According to DFT-r2SCAN, Au (Im-3m) has a volume per atom of 18 Å^3/atom. As measured, Au (Fm-3m) has a volume of 16.88 Å³/atom (293 K, diffraction). According to DFT-HSE06, TaVO5 (Pm) has a theoretical minimum direct energy gap of 2.504 eV. At the PBE+D3(BJ) level, PbZnO2 (P4/nmm, tetragonal) shows a theoretical minimum direct energy gap of 0.978 eV. At the DFT (LDA) level, NaLiTaNbO6 (R3, rhombohedral) shows a hole conductivity effective mass (directional harmonic mean) of 2.400 mₑ. According to optB88-vdW, TaPtTe4 (P2/m, monoclinic) has a volume per atom of 29 Å^3/atom. At the PBE+U level, SrPbTi2O6 (P4mm, tetragonal) (remark: doubtful) shows a theoretical energy gap of 2.2 eV. In experiments on Pb0.5Sr0.5TiO3 (alloy), the optical gap is 3.55 eV (film). According to DFT-PBEsol, Ga2CS (R3m, rhombohedral) (+2% strain along [0001], no Poisson relaxation) has a theoretical energy gap of 0.8 eV. According to DFT-PBE, PbTe (Pm-3m) has a formation energy per atom of -0.2 eV/atom. When PbTe (Fm-3m) is measured, the formation enthalpy is -69.5 kJ/mol. According to DFT-r2SCAN, Ca2Mn2CuO5 (Cmmm) has a theoretical E_g sampled on the k-grid (possibly larger than the full-zone gap, set to 0 when less than 0.1 eV) of 0.00 eV. According to DFT-r2SCAN, lead zirconate (Amm2, orthorhombic) ((001) in-plane biaxial strain of -1.6%) has a largest Zr–ligand distance in the first coordination shell of 2.226 Å and an out-of-plane strain normal to (001) of 1.528 %. At the PBE+D3(BJ) level, TaMoS4 (P-3m1, trigonal) ((10-10) in-plane biaxial strain of -0.8%) shows an energy relative to the unstrained structure of 1.184 meV per atom and a ⟨σ_∥⟩ (tension positive) of -1.142 GPa. According to PBEsol+D3(BJ), Al2Ga4P3As3 (P1, triclinic) (-2% [010] uniaxial strain) has a theoretical energy gap of 1.1 eV. At the MACE-MPA-0 (machine-learned potential) level, chlorargyrite (silver chloride) (+0.8% [001] uniaxial strain) shows an energy relative to the unstrained structure of 0.043 meV per atom and an applied uniaxial stress (σ > 0 for tension) of 0.076 GPa. At the DFT-PBE level, ScTaInC (P-6m2, hexagonal) (P-6m2-ordered, unlike-pair fraction 33%) shows a cell parameter a of 3.236 Å, a lattice parameter c of 14.87 Å, a calculated density of 8.689 g/cc and an average nearest-neighbour interatomic distance of 2.441 Å. At the SCAN level, LaScO3 (R-3c) (at 4 GPa) shows a hole conductivity effective mass (directional harmonic mean) of 0.857 mₑ. At the DFT-PBEsol level, YGa2Al2N5 (Cm, monoclinic) (with the lattice vectors of YSc2Al2N5) shows a theoretical energy gap of 1.5 eV. According to DFT-PBE, ScCoSi (Pnma, orthorhombic) has a volume per atom of 15 Å^3/atom. According to DFT-PBE, α-quartz silica has a volume per atom of 13 Å^3/atom. As measured, SiO2 (P3221) has a volume of 13.03 Å³/atom (diffraction). According to revTPSS, ordered Ta0.5Nb0.5N (Cm, monoclinic) (-1.2% [001] uniaxial strain) has a density of electronic states g(E) within roughly 0.4 eV on either side of the Fermi level of 0.126 states/eV per atom. According to HSE06@PBE, WMoS3Se (P3m1, trigonal) ((0001) in-plane biaxial strain of -4.5%) has a theoretical minimum direct energy gap of 2.103 eV. At the r²SCAN+D3(BJ) level, BaIn2Al2 (Imm2) (+1.2% biaxial strain in the (001) plane) shows a density of electronic states g(E) within roughly 0.2 eV on either side of the Fermi level of 0.257 states/eV per atom. At the SevenNet-l3i5+D3(BJ) (machine-learned potential) level, SrSbSe2F (P4/nmm) (+1.2% biaxial strain in the (001) plane) shows a volume per atom of 24 Å^3/atom. According to r²SCAN+D3(BJ), Sn2GeSe6 (P-31m, trigonal) ((0001) in-plane biaxial strain of -1.2%) (remark: without LO-TO splitting) has a highest-frequency Γ mode without LO–TO splitting of 276 cm-1. At the rSCAN level, ZrHf3Si4 (Pmm2) (on the lattice of ZrTa3Si4) shows a theoretical energy gap of 0.0 eV.